Crystal, Symmetry, System, Functional, Remark, Result, experimental value
SrAg2InGa, Imm2, "neutral Sr vacancy, 25-atom cell, from the pure elements", DFT-HSE06, doubtful: it includes the strain energy of another functional's geometry, formation energy 3.07 eV, -
cubic NH4At, P-43m, -, DFT-HSE06, -, volume per atom 14.8 Å^3/atom, -
hexagonal SnNi2Te2, P63/mmc, "two-dimensional (2D) nanosheet, 3 layers thick", r2SCAN+rVV10, -, E_vac − E_F 5.07 eV, -
monoclinic Ga2La5, C2/c, "(100)-oriented surface, t_film = 8.0 Å", vdW-DF-cx, doubtful: it includes the strain energy of another functional's geometry, surface energy 1.16 J m-2, -
orthorhombic BiSnAu2, Pmmn, "(001)-oriented surface, t_film = 7.8 Å", HISS, -, DOS within ~0.2 eV of E_F 0.271 states/eV per atom, -
tetragonal lanthanum vanadate, -, "H_O, 12.5% H doping", DFT-r2SCAN, doubtful, calculated largest gap near E_F 2.580 eV, "undoped LaVO4 (monoclinic monazite, P21/c): band gap = 3.5 eV (powder)"
trigonal In3Se2S, P3m1, "P_Se (site 1 of 4), site fraction 1/12", r2SCAN+D4, -, net spin magnetization integrated over the cell 1 μB; highest spin magnetic moment among all atomic sites 0.322 μB, -
tetragonal Al2CuAsSe2, I-4m2, -, vdW-DF2, -, m_e* 0.13 m_e, -
monoclinic NbTi2C, C2/m, "(110)-oriented surface, t_film = 10.3 Å", rev-vdW-DF2, -, calculated E_g 0.00 eV, -
trigonal CuAgIrY3Mg3, P3, "neutral Ag_Mg, 27-atom supercell, referenced to the pure elements", DFT-r2SCAN, -, formation energy 0.00 eV, -
monoclinic PdZrGe, P21/m, -, PET-OMAD-S (machine-learned potential), -, arithmetic mean of the Voigt and Reuss shear moduli 74.65 GPa; VRH-averaged elastic modulus E 191.7 GPa; Poisson's ratio (Voigt–Reuss–Hill average) 0.284; aggregate compressional wave velocity V_P 5.259 km s⁻¹; aggregate shear-wave velocity V_S 2.889 km s⁻¹; Θ_D (elastic) 374.9 K, -
monoclinic tricopper silicide, C2/m, "neutral V_Cu (site 2 of 3), calculated in a cell of 32 atoms", HSE03, -, DOS within ~0.4 eV of E_F 0.260 states/eV per atom, -